First-principles data

* triclinic Ru1 Ta2 W2 (No. 2): PET-OMat-S (machine-learned potential) atomic volume 16.5 Å³/atom
* cubic Al1 Ba2 O6 Ta1 (No. 225), at 5 GPa: GGA-PBEsol atomic volume 12.2 Å³/atom
* orthorhombic Ba2 Bi1 P3 Zn4 (No. 21): MACE-MPA-0 (machine-learned potential) (remark: doubtful: it relaxed to a cell whose proportions differ from the given one's by over 8%) atomic volume 22.6 Å³/atom
* orthorhombic Al1 Si2 Y2 (No. 71): LDA atomic volume 19.3 Å³/atom; vs expt.: volume = 20.17 Å³/atom (diffraction)
* cubic Ba1 F8 Ra3 (No. 221): GGA-PBEsol atomic volume 20.7 Å³/atom
* PtCoGeSi (Pmn21): HSEsol+SOC atomic volume 13.5 Å³/atom
* cubic Au1 In1 Zr1 (No. 216), -1.5% (111) biaxial strain: vdW-DF3-opt2 atomic volume 22.0 Å³/atom
* tetragonal Hg3 Se4 Zn1 (No. 121): SevenNet-0 (machine-learned potential) atomic volume 29.0 Å³/atom
* cubic Y1 Zn5 (No. 216): BLYP atomic volume 19.1 Å³/atom; vs expt.: Y1 Zn5 (P6/mmm): volume = 17.00 Å³/atom (diffraction)
* trigonal S4 Se2 Ti2 Zr1 (No. 156): optPBE-vdW atomic volume 22.2 Å³/atom
* orthorhombic Co2 Ta3 W1 (No. 42): MS0 atomic volume 14.6 Å³/atom
* rhombohedral Cd1 Hg4 S3 Te2 (No. 160): N12 atomic volume 29.3 Å³/atom
* orthorhombic Cu2 In1 (No. 63), +1% (001) biaxial strain: PBEsol+D3(BJ) atomic volume 14.1 Å³/atom
* tetragonal Si1 Ti1 (No. 123): r²SCAN atomic volume 14.3 Å³/atom
* SrGaAlTe2S2 (Pnc2): optB88-vdW atomic volume 29.1 Å³/atom
* tetragonal Mo5 Ta3 (No. 123): mBEEF atomic volume 16.0 Å³/atom
* rhombohedral Li1 N1 O3 (No. 155): MS-B86bl atomic volume 11.0 Å³/atom
* Zr3P4 (I-43d): PET-OMat-S (machine-learned potential) atomic volume 17.5 Å³/atom
* orthorhombic Ca1 Cu1 Sc1 Te3 (No. 63): r²SCAN atomic volume 26.8 Å³/atom
* tetragonal Ba1 Pt1 Zr1 (No. 129): GGA-PBEsol atomic volume 27.7 Å³/atom
* monoclinic S3 Se5 Sn4 (No. 8): r²SCAN atomic volume 25.9 Å³/atom
* orthorhombic Al4 As4 Ga1 Sb1 (No. 44): PET-MAD-S 1.6+D3(BJ) (machine-learned potential) atomic volume 23.8 Å³/atom
* monoclinic Ba2 Ge1 Se4 (No. 11): r2SCAN-L atomic volume 31.3 Å³/atom; vs expt.: volume = 30.72 Å³/atom (diffraction)
* orthorhombic Ga1 In1 Te2 (No. 31): PET-OMAD-S (machine-learned potential) atomic volume 27.4 Å³/atom
* tetragonal Ge7 Pb1 (No. 121): r²SCAN atomic volume 24.8 Å³/atom
* orthorhombic Na1 O1 (No. 64): GGA-PBEsol atomic volume 12.9 Å³/atom; vs expt.: Na1 O1 (P-62m): volume = 12.48 Å³/atom (diffraction)
* orthorhombic Ge1 Mo2 Si3 (No. 38): MS1 atomic volume 13.7 Å³/atom
* α-MoTe2: r2SCAN+rVV10+SOC atomic volume 25.7 Å³/atom; vs expt.: volume = 24.96 Å³/atom (diffraction)
* Mg2CdZnTeSe3 (Pmm2): GGA-PBEsol atomic volume 27.2 Å³/atom
* triclinic Ge4 O1 S7 (No. 1): HSE06 atomic volume 23.6 Å³/atom
* tetragonal Co2 Cu2 In2 Ti1 Zr1 (No. 115), +1.6% (110) biaxial strain: HSE12s+SOC atomic volume 15.9 Å³/atom
* trigonal Co2 Ga2 Ge1 (No. 164): r²SCAN atomic volume 13.3 Å³/atom